Calculated properties

an ilmenite zinc tin trioxide(10-11) slab (film thickness 8.9 Å) was studied in PBE+D3(BJ), where its E_vac − E_VBM equals 6.78 eV.
Within HSE06@PBE, an AlGaBAs3(11-20) slab (No. 156) (film thickness 5.8 Å) is found to have an E_vac − E_VBM of 4.94 eV.
Within PBEsol, a (010) slab of thenardite (anhydrous sodium sulfate) (No. 70) (film thickness 7.3 Å) is found to have an E_vac − E_VBM of 6.34 eV.
Within PBEsol, the (11-20) surface of LiBC (P63/mmc) (6.9 Å film) is found to have an E_vac − E_VBM of 4.44 eV.
A sheet of hexagonal GaTe (P63/mmc) (3 layers) was studied in PBE+D3(BJ), where its E_vac − E_VBM equals 4.70 eV. In the lab, GaTe (C2/m) shows an ionisation energy of 4.95 eV.
Within r²SCAN+D4, a 2D form of InSbSe3 (No. 160) (N = 2 layers) (remark: doubtful) is found to have an E_vac − E_VBM of 6.04 eV.
Within PBEsol, a sheet of CrBr3 (R-3) (2 layers) is found to have an E_vac − E_VBM of 6.15 eV.
The (11-20) surface of O3-type NaCrS2 (R-3m) (8.8 Å film) was studied in r²SCAN, where its E_vac − E_VBM equals 4.54 eV.
A (111) slab of vacancy-ordered double perovskite cesium hexaiodostannate(IV) (film thickness 20.0 Å) was studied in PBEsol, where its E_vac − E_VBM equals 5.62 eV. Measurements on Cs2SnI6 (Fm-3m) find an ionisation energy of 5.94 eV (powder, 300 K, UPS).
The (100) surface of beta-Ga2O3 (C2/m) (17.9 Å film) was studied in optB86b-vdW, where its E_vac − E_VBM equals 7.21 eV.
The (110) surface of Li3Cl2I (I4/mmm) (5.5 Å film) was studied in PBEsol, where its E_vac − E_VBM equals 6.72 eV.
A 2D form of HfSnO3 (No. 148) (1 layer thick) was studied in LAK, where its E_vac − E_VBM equals 5.81 eV.
Within LDA, a diamond-cubic germanium(111) slab (No. 227) (10.0 Å film with H-terminated surfaces) is found to have an E_vac − E_VBM of 4.03 eV.
a hexagonal diamond elemental silicon(11-20) slab (No. 194) (15.3 Å film with H-terminated surfaces) was studied in PBE0@PBE, where its E_vac − E_VBM equals 5.19 eV.
Within r²SCAN+D3(BJ), a 2D form of Zr2Hf3S9Se (No. 8) (N = 2 layers) is found to have an E_vac − E_VBM of 6.51 eV.
Within LAK, the (11-20) surface of NaNCO (R3m) (6.9 Å film) is found to have an E_vac − E_VBM of 6.49 eV.
A 2D form of CdGeI4 (No. 6) (1 layer thick) was studied in PBE+D3(BJ), where its E_vac − E_VBM equals 5.88 eV.
Within LDA, a 2D form of PbMgO2 (No. 99) (1 layer thick) (remark: doubtful) is found to have an E_vac − E_VBM of 5.05 eV.
Within HSE06@PBE, the (11-20) surface of GaAlP2 (P3m1) (7.7 Å film) is found to have an E_vac − E_VBM of 6.13 eV.
a HgZnSeTe(11-20) slab (No. 160) (film thickness 8.8 Å) was studied in HSE06, where its E_vac − E_VBM equals 5.78 eV.
a SnGeSi4(010) slab (No. 44) (4.0 Å film with H-terminated surfaces) was studied in PW91, where its E_vac − E_VBM equals 4.84 eV.
Within HSE06, a 2D form of PtSnSe3S (remark: doubtful) is found to have an E_vac − E_VBM of 6.15 eV.
The (11-20) surface of Al2CO (P-6m2) (6.9 Å film) was studied in PBEsol, where its E_vac − E_VBM equals 5.29 eV.
Within PBEsol, the (100) surface of PNbS4 (I-4) (8.4 Å film) (remark: doubtful: the cells may differ in a second way, such as a distortion that only some of them made, so their differences needn't come from the stated change) is found to have an E_vac − E_VBM of 5.87 eV.